Simulation summary

MoReSe8W2 [P3m1], -2.25% (10-10) biaxial strain, out-of-plane dimension fixed; PBE+D3(BJ); net spin moment 0.00 μB per atom
TiMn2B6 [R-3m]; PBE; net spin moment 0.45 μB per atom
MgMn2O5Sr [Pmmm]; PBEsol (remark: not the ground state); net spin moment 0.75 μB per atom
Te3V2 [R-3]; PBE; net spin moment 0.81 μB per atom
IrCo [P63/mmc], +1.2% biaxial strain in the (0001) plane; PBE (remark: not the ground state); net spin moment 0.88 μB per atom
CoFePd2 [I-4m2]; PBE; net spin moment 1.35 μB per atom
Al2CoPt [P3m1]; PBEsol (remark: doubtful); net spin moment 0.30 μB per atom
cubic perovskite SrFeO3 [Pm-3m]; PBE+U; net spin moment 0.81 μB per atom; vs observed: saturation moment per atom = 0.7 μB (in a saturating field, 4 K, pulsed-field magnetization along [111])